Task: estimate the MACE-MPA-0 (machine-learned potential) result for Ba$_2$SbO$_6$ (space group Fm-3m).
Answer: lowest optical phonon at the zone centre (negative if imaginary) -105.9 cm⁻¹

Task: estimate the MACE-MPA-0 (machine-learned potential) result for BTaO$_4$ (space group F-43m).
Answer: lowest optical phonon at the zone centre (negative if imaginary) 58.12 cm⁻¹

Task: estimate the r2SCAN meta-GGA result for MnFe2Pt3 (space group P2/m) (remark: not the ground state).
Answer: net magnetic moment 1.93 μB per atom

Q: What does TASK give for MgHgBeS3 (space group Imm2) (-4.5% biaxial strain in the (001) plane)?
A: The calculated smallest direct gap is 2.640 eV.

Task: estimate the DFT (PBEsol) result for Ca3PI3 (space group Pmm2).
Answer: mean electronic relative permittivity 4.375 and long-wavelength refractive index (mean over directions) 2.092

Task: estimate the HSE06 hybrid DFT result for indium arsenate (space group Cmcm) (lattice parameters set to InVO$_4$ values).
Answer: calculated band gap 3.21 eV

Q: What does PBEsol0+SOC give for BaSrS2O8 (space group R-3) (at 15 GPa)?
A: The calculated smallest direct gap is 9.572 eV.

Q: What does SG4 give for V4WC4 (space group I4/m)?
A: The density of states within about 0.2 eV of the Fermi level is 0.472 states/eV per atom.

Q: What does r²SCAN+rVV10+SOC give for Ba3SeTe2 (space group Immm)?
A: The formation energy is -2.19 eV per atom.

Task: estimate the r2SCAN meta-GGA result for Ga$_3$In$_3$NAs$_5$ (space group Pmm2).
Answer: density 5.625 g/cm³, mean distance to the nearest neighbour 2.373 Å, lattice constant a 4.007 Å, lattice constant b 12.22 Å, lattice constant c 5.681 Å and mean distance from the N site to its 4 nearest neighbours 2.214 Å

Task: estimate the r2SCAN meta-GGA result for strontium diazenide (space group I4/mmm).
Answer: elastic constant C13 19.51 GPa, elastic constant C33 299.9 GPa, elastic constant C44 21.38 GPa, Poisson's ratio (Hill average) 0.288, longitudinal speed of sound in a polycrystal 5.558 km/s and transverse speed of sound in a polycrystal 3.035 km/s

Q: What does optB86b-vdW give for Cd$_2$Ru (space group I4/mcm)?
A: The volume is 19.1 Å³ per atom.

Q: What does r2SCAN meta-GGA give for CaGeSe$_2$ (space group R-3m)?
A: The highest zone-centre vibration of the computed cell is 229.4 cm⁻¹.

Task: estimate the r2SCAN meta-GGA result for ZnCd$_2$Mg$_3$S$_6$ (space group P3m1).
Answer: mean electron effective mass 0.25 electron masses

Task: estimate the HSEsol result for CaZr2TeO8 (space group Cmmm) (remark: without LO-TO splitting).
Answer: highest zone-center phonon frequency 828 cm⁻¹

Q: What does r2SCAN meta-GGA give for ZnMg$_3$STe$_3$ (space group R3m) (remark: without LO-TO splitting)?
A: The highest zone-center phonon frequency is 361 cm⁻¹.

Q: What does r2SCAN meta-GGA give for NiInSn (space group I4/mmm) (on the lattice of NiAuSn)?
A: The mean distance to the nearest neighbour is 2.645 Å and the mean distance from the In site to its 9 nearest neighbours is 2.780 Å.

Q: What does HSE06 hybrid DFT give for PbAgLiF$_6$ (space group P312) (remark: doubtful)?
A: The hole mass (harmonic mean over directions) is 5.323 m_e.

Task: estimate the HSE06 hybrid DFT result for RbAgSeTe2 (space group C2/c) (remark: doubtful: it includes the strain energy of another functional's geometry).
Answer: formation energy -0.43 eV per atom

Task: estimate the PET-MAD-S 1.6 (machine-learned potential) result for alpha-tungsten diphosphide (ε = +3% along [100], all other strain components zero) (remark: without LO-TO splitting).
Answer: highest zone-center phonon frequency 397 cm⁻¹
Measurements on unstrained WP2 (C2/m) find a highest zone-centre phonon of 508 cm⁻¹ (single crystal, Raman scattering).

Q: What does MACE-MPA-0 (machine-learned potential) give for ordered InTe$_{0.5}$Se$_{0.5}$ (space group P4mm)?
A: The elastic constant C44 is 10.13 GPa, the Poisson's ratio (Hill average) is 0.325, the longitudinal speed of sound in a polycrystal is 2.650 km/s, the transverse speed of sound in a polycrystal is 1.349 km/s and the elastic Debye temperature is 146.4 K.

Task: estimate the vdW-DF-cx result for In3GaAlN5 (space group R3m).
Answer: calculated smallest direct gap 0.148 eV

Q: What does r2SCAN meta-GGA give for ordered Ga$_{0.2}$Al$_{0.8}$Sb (space group I-4m2)?
A: The formation energy is -0.24 eV per atom.

Task: estimate the MS-PBEl result for Rb2YScS4 (space group P-3m1).
Answer: mean electron effective mass 0.89 electron masses